Simulation summary

Au4Ga3Bi3 (P3m1) (+1% biaxial strain in the (0001) plane) was studied in MACE-MPA-0 (machine-learned potential), where its energy relative to the unstrained cell equals 0.644 meV/atom and its mean in-plane stress, positive in tension equals 0.437 GPa. Within HSE06 hybrid DFT, Cu₇Ag₂ (P3̄1m) (applied [0001]–[11̄00] shear of +3%) is found to have a theoretical band gap of 0.0 eV. Al₉Ga₃N₂ (P3̄m1) was studied in PBEsol+SOC, where its theoretical band gap equals 0.0 eV. Within GGA-PBEsol, NaBa2O6Br (Fm-3m) is found to have a lattice constant a of 8.152 Å, a density of 5.806 g/cm³ and a mean distance to the nearest neighbour of 2.068 Å. Within Stillinger-Weber (force field), wurtzite ZnS is found to have an elastic constant C44 of 20.44 GPa, a Poisson's ratio (Hill average) of 0.372, a longitudinal speed of sound in a polycrystal of 5.162 km/s, a transverse speed of sound in a polycrystal of 2.330 km/s and an elastic Debye temperature of 289.4 K. Experiment gives it a C44 of 28.6 GPa and a Poisson's ratio of 0.31 (single crystal). Experiment gives ZnS (F-43m) a transverse speed of sound of 2.776 km/s (295 K, Voigt-Reuss-Hill average of measured elastic constants). Experiment gives ZnS (sphalerite, F-43m) a longitudinal speed of sound of 5.36 km/s. Experiment gives ZnS (zincblende, F-43m) a Debye temperature of 315 K. K5AuCl4 (C2/m) was studied in r2SCAN meta-GGA, where its volume equals 32 Å³ per atom. Within GGA-PBEsol, RuNiAl2 (P4/mmm) is found to have a lowest optical phonon at the zone centre (negative if imaginary) of 177.3 cm⁻¹. Within HSE06 hybrid DFT, Pb₅HgSe₆ (C2/m) (+1.5% biaxial strain parallel to (001)) is found to have a lattice constant a of 7.604 Å, a lattice constant b of 13.06 Å, a lattice constant c of 7.441 Å, a density of 8.206 g/cm³, a mean distance to the nearest neighbour of 2.964 Å and a shortest distance from Pb to its first shell of neighbours of 2.989 Å. Within CAM-B3LYP+SOC, SnHg₃S₄ (P4̄3m) is found to have a theoretical band gap of 3.3 eV. Within HSE06 hybrid DFT, CoWP2 (P63/mmc) is found to have an energy of formation of -0.5 eV per atom. Within GGA-PBEsol, RuO₂ (P4₂/mnm) (applied [100]–[001] shear of +6.75%) (remark: doubtful: two programs disagree under PBEsol) is found to have a reflectance at 589 nm of 34.04 %, an extinction coefficient at 589 nm of 1.272 and an extinction coefficient at 193 nm of 1.273. GaScN2 (P-3m1) was studied in rev-vdW-DF2, where its shear modulus (Hill average) equals 69.87 GPa, its Young's modulus (Hill average) equals 184.1 GPa, its elastic constant C11 equals 228.3 GPa, its elastic constant C12 equals 153.7 GPa and its elastic constant C13 equals 120.8 GPa. Li₂InScSSe₃ (P1) was studied in PET-OMat-S (machine-learned potential), where its shear modulus (Hill average) equals 9.59 GPa, its Young's modulus (Hill average) equals 26.11 GPa, its Poisson's ratio (Hill average) equals 0.361, its longitudinal speed of sound in a polycrystal equals 3.532 km/s, its transverse speed of sound in a polycrystal equals 1.649 km/s and its elastic Debye temperature equals 186.5 K. Pd₃Si (Pm3̄m) was studied in SCAN, where its volume equals 14 Å³ per atom. Hf₂PtNiSi₂ (R3m) was studied in PET-OMat-S (machine-learned potential), where its energy of formation equals -0.9 eV per atom. Fe₄Si₃Ge₃ (C222) ([001] axis strained uniaxially by -0.75%) was studied in r2SCAN meta-GGA, where its energy relative to the unstrained cell equals 0.573 meV/atom and its uniaxial stress, positive in tension equals -1.885 GPa.